ordered Zr0.5Ti0.5N (space group C2/m), ε_[100] = -1.5%, uniaxial / DFT (r2SCAN) / volume 10.8 Å³ per atom
tin (Sn) (space group Pm-3m) / rev-vdW-DF2 / volume 30.7 Å³ per atom [measured: Sn (I41/amd): volume = 27.06 Å³/atom (298 K, diffraction)]